When the bismuth iridium telluride Bi2IrTe5 in P2_1/m is calculated with r²SCAN+rVV10, the total magnetic moment per atom is 0.00 μB/atom.
When the (100) surface plane of manganese molybdenum fluoride Mn2MoF7 in C222_1 is calculated with r2SCAN, the surface energy γ is 0.61 J/m^2.
When the barium zinc phosphide Ba2ZnP2 in Ibam is calculated with r2SCAN, the average volume per atom is 28.7 Å3/atom.
We ran r²SCAN+rVV10 on the scandium vanadium antimonide Sc2V3Sb4 in P2_1/m and found that its density is 6.25 g/cm3, its energy relative to the most stable decomposition products is 43 meV atom⁻¹, its cohesive energy is 4.44 eV per atom and its N(EF) is 0.26 per eV per atom.
We ran HSE06 on ReCo3Zn2AsS7 in P-43m and found that its computed minimum direct energy gap is 1.46 eV and its computed fundamental gap including spin–orbit effects is 1.12 eV.
Experiment gives SnCdCu2Se4 (I-42m) a band gap of 0.89 eV. We ran HSE06 with spin-orbit coupling on stannite SnCdCu2Se4 in I-42m and found that its computed VBM–CBM gap is 0.53 eV.
We ran r²SCAN+rVV10 on the (10-3) surface plane of copper palladium fluoride CuPd2F6 in P2_1/c and found that its surface energy γ is 0.68 J/m^2.
When RbLiCl2 in Cmcm is calculated with PBE0, the voltage window width ΔV (vs. Li) is 3.91 V.